Computed values

- In₂Au₄Rb (space group No. 140), +0.8% strain applied along the [001] axis: r²SCAN density of states within about 0.4 eV of the Fermi level 0.348 states/eV per atom, energy relative to the unstrained cell 0.602 meV/atom, uniaxial stress, positive in tension 1.003 GPa
- MgGeSi₂O₇ (space group No. 5): r²SCAN+D3(BJ) hole mass (harmonic mean over directions) 2.793 m_e
- Ba2MgBr6 (space group P-3m1): HSE06@PBE computed band gap 3.72 eV
- sodium pertechnetate (space group No. 88), at a pressure of 3 GPa: r²SCAN electron effective mass 2.59 electron masses
- Cu2NiSn (space group Amm2), -1% biaxial strain in the (001) plane: PBE density of states within about 0.2 eV of the Fermi level 0.436 states/eV per atom
- In₃I₂Br (space group No. 187): LDA elastic constant C13 23.17 GPa, elastic constant C33 38.82 GPa, elastic constant C44 14.77 GPa
- Co2P (space group Pnma): WC (remark: doubtful) density of states within about 0.4 eV of the Fermi level 0.922 states/eV per atom
- titanium orthosilicate (space group No. 113): r²SCAN hole mass (harmonic mean over directions) 1.888 m_e
- In₃Mg (space group No. 221): PBEsol Poisson's ratio (Hill average) 0.404, longitudinal speed of sound in a polycrystal 3.050 km/s, transverse speed of sound in a polycrystal 1.222 km/s, elastic Debye temperature 143.8 K
- Ta₂LuYO₈ (space group No. 3): SCAN formation energy -3.58 eV per atom
- CrK₃F₇ (space group No. 127), +3% strain applied along the [100] axis: revPBE magnetic moment 0.18 μB per atom
- Bi₂Y₂Se₃Te₃ (space group No. 8), -1.5% equibiaxial strain in (100): PBE+D3(BJ) hole mass (harmonic mean over directions) 0.348 m_e, energy relative to the unstrained cell 3.468 meV/atom, mean in-plane stress, positive in tension -1.218 GPa
- wurtzite gallium arsenide: PBEsol volume 22.7 Å³ per atom; vs experiment: GaAs (F-43m): volume = 22.59 Å³/atom (diffraction)
- Ni₂GeSi (space group No. 25), +1% strain applied along the [100] axis: PET-OMat-S (machine-learned potential) volume 12.4 Å³ per atom
- thallium bismuth telluride (space group No. 166): PBE density 7.648 g/cm³, mean distance to the nearest neighbour 3.252 Å, lattice constant a 4.584 Å, lattice constant c 23.93 Å, mean distance from the Bi site to its 6 nearest neighbours 3.185 Å; vs experiment: density = 8.06 g/cm³ (rhombohedral, experimental density), a = 4.526, c = 23.12 Å (X-ray diffraction)
- Cd₂SeTe (space group No. 156): PET-OMAD-S+D3(BJ) (machine-learned potential) volume 30.0 Å³ per atom